* TiNiP in P63/mmc: DFT-PBEsol V/N 12.8 Å3/atom
* Zr3C2 in P-3m1, trigonal: r²SCAN+SOC V/N 15.7 Å3/atom
* ordered Mg0.5Zn0.5S0.25Te0.75 in Pmm2, orthorhombic: PET-MAD-S 1.6 (machine-learned potential) V/N 28.3 Å3/atom
* WGe5C6 in C222, orthorhombic, external pressure of 3 GPa: DFT (r2SCAN) V/N 12.2 Å3/atom
* W2Ru3Ag3 in Amm2, orthorhombic: DFT (r2SCAN) V/N 15.4 Å3/atom
* LaCu2BiO2Se2 in P4mm, tetragonal, +1.5% isotropic strain within the (100) plane: DFT (LDA) V/N 17.3 Å3/atom
* In2GaAlSb4 in Pmm2: DFT-PBEsol V/N 31.7 Å3/atom
* ordered Cd0.6Zn0.4Te in R3m, rhombohedral, +3% uniaxial strain parallel to [11-20]: PET-OMat-S (machine-learned potential) V/N 34.0 Å3/atom
* Ge4Sn3C in Pm, monoclinic: hybrid DFT (HSE06) V/N 23.8 Å3/atom
* NaAlSe2 in R-3m: PET-OMat-S (machine-learned potential) V/N 21.6 Å3/atom; vs measured: NaAlSe2 (C2/c): volume = 24.88 Å³/atom (diffraction)
* NaLiIn2Te4 in I-4: r²SCAN+D3(BJ) V/N 35.2 Å3/atom
* MgGeZn2O4 in Pmm2, orthorhombic: r²SCAN+rVV10 V/N 13.1 Å3/atom